compound, symmetry, system, functional, remark, theoretical width of the largest electronic gap close to EF [eV], theoretical energy gap between occupied and unoccupied states [eV], experimental value
Cd7S3SeTe3, R3m, -, HSE12, -, 0.985, 0.985, -
Tl2GeS3, P-1, "Bi replacing Ge, substituted fraction x = 1/6", DFT-HSE06, -, 1.901, 0.000, undoped Tl2GeS3 (P-1): band gap = 2.3 eV
AgBSe2, -, "neutral Se-site vacancy (4-fold site) in a sheet, 32-atom simulation cell", DFT-PBEsol, -, 1.103, 1.103, -
Sn6SiO8, I-4m2, -, DFT-HSE06, -, 2.252, 2.252, -
TlCdF2Cl, P4mm, -, evGW0@r2SCAN, -, 5.117, 5.117, -
Ga5AlP2Sb4, P1, -, DFT-HSE06, -, 1.316, 1.316, -
SnZnSeTe, -, "neutral Sn-on-Zn antisite in a sheet, 36-atom cell", HISS, -, 1.307, 1.307, -
potassium sodium gold phosphide (KNa2Au3P2), R-3m, "As replacing P, substituted fraction x = 1/16", MGGAC, -, 0.644, 0.644, -
Pb4SnS5, C2/m, "neutral S interstitial, 30-atom cell", GW (G0W0 from r2SCAN), -, 0.895, 0.895, "undoped Pb0.8Sn0.2S (alloy, Pnma): band gap = 1.22 eV (295 K, diffuse reflectance)"
TeAs2, P-3m1, -, r2SCAN0, doubtful, 0.400, 0.400, -
Ca2SnO4, Imma, "Pb substituting for Sn, 1 in 4", WC, -, 1.807, 1.807, undoped Ca2SnO4 (Pbam): band gap = 5.05 eV
cesium vanadium chloride (CsVCl6), F-43m, "Br replacing Cl, substituted fraction x = 1/24", revM06, -, 3.577, 3.577, -
bismuth trisulfide (Bi2S3), P-1, "neutral S-site vacancy (2-fold site), 30-atom simulation cell", BLYP+D3, -, 0.451, 0.281, undoped Bi2S3 (Pnma): band gap = 1.3 eV (298 K)
Mg3Cd3S2Se4, P3m1, "Hg substituting for Cd (next to 3 S and 1 Se), 1 in 12", DFT-HSE06, -, 1.902, 1.902, -
Ga6PAs5, P-4m2, -, DFT-HSE06, -, 1.583, 1.583, -
ordered Cd0.75Zn0.25S, Pm, "neutral S-site vacancy (site 3 of 8), 32-atom simulation cell", CAM-B3LYP, -, 4.367, 4.367, -
chalcopyrite ZnSiP2, I-42d, -, DD-r2SCANH, -, 2.099, 2.099, "band gap = 2.14 eV (124 K, pseudodirect or indirect, weak, E perpendicular to c, possibly defect-related, absorption)"
tetragonal SiS2, I-42d, "Au substituting for Si, 1 in 8", DFT (LDA), -, 2.076, 0.000, -
K2HgSeTe, P21/m, -, DD-r2SCANH, -, 2.058, 2.058, -
SrMnTeO6, P312, -, GW (G0W0 from r2SCAN), -, 4.147, 4.147, -
scandium gallium aluminum nitride (Sc3GaAl2N6), Pm, "neutral N-site vacancy (site 4 of 6), 24-atom simulation cell", DFT-HSE06, -, 1.526, 0.000, -
WO3, P63cm, -, HSE12, -, 3.617, 3.617, WO3 (phase not stated): band gap = 2.6 eV (direct)
Cr2CoGaO6, R3, -, TASK, "doubtful: the moment doesn't fit the electron count, so bands are partly filled on this k-mesh", 1.085, 0.000, -
molybdic oxide (MoO3), Pnna, "neutral Li interstitial defect, 32-atom simulation cell", DFT-HSE06, -, 2.983, 0.000, undoped MoO3 (Pnma): band gap = 2.9 eV
Sb4SSeTe4, R3m, "neutral S on the Se site, 40-atom simulation cell", HISS, -, 0.271, 0.271, -
potassium scandium thallium bromide (K2ScTlBr6), R3, "neutral K-site vacancy (site 2 of 2), 30-atom simulation cell", DFT-r2SCAN, -, 2.825, 0.284, -
ordered Hg0.25Zn0.75Te, Pm, -, DFT-PBEsol, -, 0.558, 0.558, -
cesium manganese chloride (Cs3MnCl5), I4/mcm, "neutral native Cl interstitial, 36-atom simulation cell", DFT-r2SCAN, -, 1.522, 0.997, -
wolframite-type magnesium tungsten oxide, -, -, TASK, -, 4.210, 4.210, "optical gap = 4.17 eV (at an unstated temperature, by ultraviolet–visible spectroscopy, on a sample made by solid-state reaction)"
Na6OTe2, P-3m1, "neutral native O interstitial, 27-atom simulation cell", RS-DDH, -, 3.019, 3.019, -
CuAu-ordered copper aluminium diselenide, -, "Ni replacing Cu, substituted fraction x = 1/8", MS-B86bl, -, 1.110, 0.000, "undoped CuAlSe2 (chalcopyrite, I-42d): band gap = 2.67 eV (298 K)"
Ga3AlSe2S2, P3m1, -, HSE06+D3(BJ), -, 2.020, 2.020, -